Simulation summary

Mo2IrCuAl2 (space group F222) by PET-OMAD-S (machine-learned potential) (remark: without LO-TO splitting) -> top optical phonon 383 cm-1
Ga4Al4NAs7 (space group R3m) by PET-OMat-S (machine-learned potential) (remark: without LO-TO splitting) -> top optical phonon 676 cm-1
Cs2VI3F (space group Immm) by HISS (remark: without LO-TO splitting) -> top optical phonon 288 cm-1
V2C (space group R-3m), on the lattice of Mo2C by DFT-r2SCAN (remark: without LO-TO splitting) -> top optical phonon 640 cm-1
AgPCO (space group P21/m) by rVV10 (remark: without LO-TO splitting) -> top optical phonon 1886 cm-1
Cu3Ni3Sn2 (space group Fmmm), under biaxial strain of +3% in the (100) plane, other dimensions fixed by PET-OMat-S (machine-learned potential) (remark: without LO-TO splitting) -> top optical phonon 212 cm-1
TiPtS2Se2 (space group P-3m1), P = 6 GPa by HSE06+D3(BJ) (remark: without LO-TO splitting) -> top optical phonon 382 cm-1
cubic Laves phase NbCr2, +1.6% [001] uniaxial strain, lateral dimensions fixed by PET-OMat-S (machine-learned potential) (remark: without LO-TO splitting) -> top optical phonon 376 cm-1
platinum silicide (PtSi) (space group Pm-3m), in the RuSi lattice by DFT-PBEsol (remark: without LO-TO splitting) -> top optical phonon 239 cm-1
InAl2P3 (space group Immm) by DFT (LDA) (remark: without LO-TO splitting) -> top optical phonon 330 cm-1
FePt3B2 (space group Fmm2) by DFT-r2SCAN (remark: without LO-TO splitting) -> top optical phonon 381 cm-1
SnSi5 (space group Cmc21) by DFT (LDA) (remark: without LO-TO splitting) -> top optical phonon 509 cm-1
2H-gallium(II) sulfide by sX-LDA (remark: without LO-TO splitting) -> top optical phonon 373 cm-1; vs expt.: highest zone-centre phonon 360.6 cm⁻¹ (β, single crystal, 298 K, A1g, highest Raman-active mode, Raman scattering)
Sc2P (space group P4/nmm) by PET-MAD-S 1.6 (machine-learned potential) (remark: without LO-TO splitting) -> top optical phonon 324 cm-1
BaSb2Al2O7 (space group R32), +2.4% uniaxial strain along [11-20] by DFT-r2SCAN (remark: without LO-TO splitting) -> top optical phonon 998 cm-1
TaCu2In (space group Fm-3m), in the TaOs2In lattice by DFT-HSE06 (remark: without LO-TO splitting) -> top optical phonon 167 cm-1
IrNiPb4 (space group P4/mmm) by DFT-HSE06 (remark: without LO-TO splitting) -> top optical phonon 127 cm-1
SnZnSe2 (space group R3m), P = 2 GPa by vdW-DF2 (remark: without LO-TO splitting) -> top optical phonon 217 cm-1
Na3LuBr6 (space group R3) by DFT-PBEsol (remark: without LO-TO splitting) -> top optical phonon 171 cm-1
Al4SiC4 (space group P63mc), under biaxial strain of +1.5% in the (0001) plane, other dimensions fixed by DFT-PBEsol (remark: without LO-TO splitting) -> top optical phonon 883 cm-1
Cu4SnSiS6 (space group Cm), -3.6% biaxial strain in the (001) plane, other dimensions held by DFT-r2SCAN (remark: without LO-TO splitting) -> top optical phonon 566 cm-1
CdPt5Sb (space group P4/mmm) by HSE12 (remark: without LO-TO splitting) -> top optical phonon 212 cm-1
SrScAgS3 (space group Cmcm) by DFT-HSE06 (remark: without LO-TO splitting) -> top optical phonon 316 cm-1
TaW2B6 (space group R-3m), uniaxial strain ∥ [11-20]: -0.5% by DFT-PBEsol (remark: without LO-TO splitting) -> top optical phonon 907 cm-1
Sc3ZrCu2 (space group P4/mmm), -1.2% biaxial strain in the (001) plane by PET-OMat-S (machine-learned potential) (remark: without LO-TO splitting) -> top optical phonon 210 cm-1
GeBiO2I (space group I4mm) by DFT-PBEsol (remark: without LO-TO splitting) -> top optical phonon 404 cm-1
silver indium selenide (AgInSe2) (space group R-3m) by DFT (LDA) (remark: without LO-TO splitting) -> top optical phonon 166 cm-1; vs expt.: AgInSe2 (I-42d): highest zone-centre phonon 219 cm⁻¹ (single crystal, polarised far-infrared reflectivity at room temperature)
Sn3Ge3S2Se2Te2 (space group Cm) by DFT-PBEsol (remark: doubtful: differences from other cells or methods may come from unequal k-meshes, smearings or other settings; without LO-TO splitting) -> top optical phonon 214 cm-1
RuPt (space group P4/mmm) by DFT-HSE06 (remark: without LO-TO splitting) -> top optical phonon 207 cm-1
RbCdYBr5Cl (space group P1) by DFT-PBEsol (remark: without LO-TO splitting) -> top optical phonon 248 cm-1
barium oxide (BaO) (space group P63/mmc), wurtzite input cell by DFT-PBEsol (remark: without LO-TO splitting) -> top optical phonon 253 cm-1; vs expt.: BaO (Fm-3m): highest zone-centre phonon 146 cm⁻¹ (infrared TO mode)
Ni3In2Se2 shandite, P = 8 GPa by DFT-r2SCAN (remark: without LO-TO splitting) -> top optical phonon 363 cm-1